Formula	Symmetry	measured	Functional	Result
SbInSe2Te	R3m	-	SevenNet-0+D3(BJ) (machine-learned potential)	GH 5.63 GPa; isotropic Young's modulus in the Voigt–Reuss–Hill (VRH) scheme 16.17 GPa; C11 52.98 GPa; C12 41.67 GPa; C13 35.10 GPa; C33 51.80 GPa
molybdenum monophosphide (MoP)	P-6m2	-	SevenNet-0 (machine-learned potential)	GH 69.63 GPa; isotropic Young's modulus in the Voigt–Reuss–Hill (VRH) scheme 190.0 GPa; C11 268.4 GPa; C12 174.1 GPa; C13 222.1 GPa; C33 441.0 GPa
rutile magnesium difluoride	P42/mnm	shear modulus 54.7 GPa, Young's modulus 114 GPa (298 K, Irtran 1), C11 140.8 GPa (single crystal, 300 K), C12 88 GPa (single crystal), C13 64.17 GPa (single crystal, 300 K)	DFT (r2SCAN)	GH 56.94 GPa; isotropic Young's modulus in the Voigt–Reuss–Hill (VRH) scheme 145.6 GPa; C11 150.1 GPa; C12 100.7 GPa; C13 67.75 GPa
Fe3 N1 Pd1	Pm-3m	-	MACE-MPA-0 (machine-learned potential)	GH 70.67 GPa; isotropic Young's modulus in the Voigt–Reuss–Hill (VRH) scheme 182.1 GPa; C11 232.0 GPa; C12 99.02 GPa; C44 73.60 GPa; polycrystalline Poisson's ratio ν (Hill average) 0.288